According to PBE, InAl2P2Sb (space group No. 156) has a min. optical phonon freq. at Γ (imag. as negative) of 46.84 cm⁻¹. According to PET-OMAD-S (machine-learned potential), MgAl2CGe (space group No. 156) has an atomic volume of 15.3 Å3/atom. According to PBE, ordered Ge0.3Si0.7 (space group No. 160) (+1.5% equibiaxial strain in (0001)) has an atomic volume of 21.8 Å3/atom. At the SCAN level, ordered In0.2Ga0.8P (space group No. 160) (at a pressure of 0.5 GPa) shows a calculated direct gap E_g,dir of 1.466 eV. At the GFN1-xTB (tight binding) level, ordered Si0.5Sn0.5 (space group No. 186) shows a ΔE relative to P3m1 of 100.5 meV per atom. When Ga4PAs3 (alloy, F-43m) is measured, the band gap is 1.72 eV (film, photoluminescence). At the mBJ level, Ga4PAs3 (space group I-42m) shows a calculated direct gap E_g,dir of 1.563 eV. At the PBE level, Mn5Au4Cu (space group Imma) shows an atomic volume of 15.9 Å3/atom. At the PBEsol level, Zr3Ag (space group No. 221) (-0.5% equibiaxial strain in (001)) shows a density of states within about 0.2 eV of the Fermi energy of 1.296 states/eV per atom, an average band velocity magnitude at E_F of 2.865 10⁵ m/s, an elastic strain energy of 0.377 meV per atom and a mean in-plane stress σ_∥ (positive = tensile) of -0.531 GPa. According to PET-OMAD-S+D3(BJ) (machine-learned potential), Hf2SnPtS8 (space group No. 10) has a polycrystalline shear modulus in the Voigt-Reuss-Hill approximation of 32.02 GPa, a Young's modulus E in the Hill approximation of 78.82 GPa and a Poisson's ratio (Voigt–Reuss–Hill average) of 0.231. According to PBE0, ordered Sc0.75In0.25N (space group No. 215) has a calculated direct gap E_g,dir of 4.125 eV. At the GFN1-xTB (tight binding) level, ordered W0.5Mo0.5S2 (space group No. 164) (+0.5% equibiaxial strain in (0001)) shows an atomic volume of 17.4 Å3/atom. At the PET-OMat-S (machine-learned potential) level, SnOS (space group No. 198) (uniaxially strained by +2% along [110]) shows an atomic volume of 16.4 Å3/atom. At the PET-OMat-S (machine-learned potential) level, LiFeC2O6 (space group No. 155) shows an atomic volume of 10.1 Å3/atom. Measurements on unstrained PbTiO3 (P4mm) find a volume of 12.66 Å³/atom (90 K, diffraction). At the PBE level, tetragonal PbTiO3 (space group No. 99) (-0.5% equibiaxial strain in (001)) shows an atomic volume of 14.1 Å3/atom. According to PBE, Pb4SnS4Se (space group No. 160) has an E_form of -0.52 eV per atom. At the PBE level, CdMnS2 (space group R3m) (remark: not the ground state) shows a maximum atom-resolved spin moment of 4.153 μB. At the vdW-DF level, RbAu4Cd6 (space group No. 187) shows a density of states within about 0.4 eV of the Fermi energy of 0.357 states/eV per atom. According to PBEsol, a sheet of SnGeBi4Se8 has a calculated band gap of 0.00 eV. According to SevenNet-0 (machine-learned potential), Ge2SiN4 (space group No. 9) (-3% equibiaxial strain in (010)) has an atomic volume of 10.5 Å3/atom. At the HSE03 level, PbMnCl6 (space group Pmma) shows a magnetic moment per atom of 0.50 μB per atom. At the revPBE level, a sheet of HfZrSiGeTe8 (remark: doubtful) shows an ionization potential of 4.65 eV. As measured, unstrained ZrSiS (tetragonal PbFCl-type, P4/nmm) has a highest zone-centre phonon of 347 cm⁻¹ (single crystal, 300 K, Raman spectroscopy). According to MACE-MPA-0+D3(BJ) (machine-learned potential), ZrSiS (space group No. 129) (-1.2% equibiaxial strain in (001)) (remark: without LO-TO splitting) has a highest phonon wavenumber at q = 0 (without LO–TO splitting) of 364 cm⁻¹. According to PET-OMAD-S (machine-learned potential), In4Ga2N3As3 (space group No. 8) has a min. optical phonon freq. at Γ (imag. as negative) of 52.95 cm⁻¹. At the PET-OMat-S (machine-learned potential) level, orthorhombic PbCl2 (+2.4% equibiaxial strain in (010)) shows an elastic strain energy of 1.586 meV per atom and a mean in-plane stress σ_∥ (positive = tensile) of 0.351 GPa. At the BLYP level, In2Al2PAs3 (space group R3m) (-2.4% biaxial strain in the (11-20) plane, other dimensions held) shows a calculated band gap of 0.00 eV. According to LDA, Zr4GeSb7 (space group No. 6) (+0.8% equibiaxial strain in (001)) has a density of states within about 0.4 eV of the Fermi energy of 0.316 states/eV per atom. At the PBEsol level, a sheet of HfTaTe4 (strained +3% along both in-plane axes) shows a density of states within about 0.2 eV of the Fermi energy of 0.531 states/eV per atom. At the PBE level, Sn2N2S (space group No. 194) (remark: without LO-TO splitting) shows a highest phonon wavenumber at q = 0 (without LO–TO splitting) of 553 cm⁻¹. At the MACE-MPA-0 (machine-learned potential) level, TiMoCo4 (space group No. 216) (remark: without LO-TO splitting) shows a highest phonon wavenumber at q = 0 (without LO–TO splitting) of 312 cm⁻¹. At the optB86b-vdW level, WMo3S6Se2 (space group No. 6) (remark: doubtful) shows an average electron effective mass of 0.66 m0. Measurements on Ge (Fd-3m) find a volume of 22.63 Å³/atom (298 K, diffraction). According to PBE, hexagonal-diamond Ge (space group No. 194) has an atomic volume of 24.6 Å3/atom. According to PBEsol, Mg3CTe (space group Pm-3m) (+2.4% biaxial strain in the (001) plane) (remark: without LO-TO splitting) has a highest phonon wavenumber at q = 0 (without LO–TO splitting) of 566 cm⁻¹.